First-principles data

1. BeCd2Te3 [P3m1], +1.2% biaxial strain in the (0001) plane: mBEEF energy relative to the unstrained cell 1.719 meV/atom, mean in-plane stress, positive in tension 0.899 GPa
2. orthorhombic Mo2ZrO8, (001) in-plane biaxial strain of +1.6%, no out-of-plane cell relaxation: PBEsol (remark: without LO-TO splitting) highest zone-center phonon 997 cm⁻¹
3. α-SnSe [Pnma], -1.6% uniaxial strain along [100]: HSE06 computed band gap 1.04 eV; vs observed: unstrained SnSe (orthorhombic, Pnma): band gap = 0.9 eV
4. Sr2Al3Ga5S14 [P1]: HSE06 highest zone-centre vibration of the computed cell 510.6 cm⁻¹, energy of mixing from SrGa4S7 and SrAl4S7 in the C2/c structure 0.510 meV/atom
5. gamma-Ge3N4 [Fd-3m], 5 GPa: LDA mean electronic relative permittivity 6.715, long-wavelength refractive index (mean over directions) 2.591, birefringence (extraordinary less ordinary index) 0.000; vs observed: Ge3N4 (Fd-3m) at ambient pressure: refractive index = 2.4 (Brillouin scattering combined with laser ultrasonics)
6. RuCa2N2 [I4/mmm]: SCAN volume 16.0 Å³ per atom
7. Mg2Ca2Sr2As3P [Cm]: PET-OMat-S+D3(BJ) (machine-learned potential) shear modulus (Hill average) 32.85 GPa, Young's modulus (Hill average) 79.83 GPa, highest zone-centre vibration of the computed cell 308.1 cm⁻¹, energy of mixing from SrCaMgP2 and SrCaMgAs2 in the Cmc21 structure 0.823 meV/atom, Poisson's ratio (Hill average) 0.215, longitudinal speed of sound in a polycrystal 4.946 km/s
8. Ge5C [I-4m2]: PBEsol density of states within about 0.2 eV of the Fermi level 0.112 states/eV per atom
9. AgAuPdSr [I-4m2]: r2SCAN density of states within about 0.2 eV of the Fermi level 0.256 states/eV per atom, mean Fermi velocity 8.614 10⁵ m/s, Drude plasma energy (mean over directions) 4.961 eV, Drude plasma energy (in the basal plane) 5.038 eV, Drude plasma energy (along c) 4.804 eV, resistivity times mean free path, ρλ (mean over directions) 18.02 10⁻¹⁶ Ω m²
10. FeCoSn4 [I422]: PBEsol lattice constant a 6.318 Å, lattice constant c 5.380 Å, density 9.118 g/cm³, mean distance to the nearest neighbour 2.706 Å, mean distance from Sn to its 15 nearest neighbours 3.130 Å
11. Ca3PIBr2 [P4/mmm]: B1WC computed smallest direct gap 2.263 eV
12. Nb4GeSn3 [P-43m]: PBEsol+SOC computed band gap 0.00 eV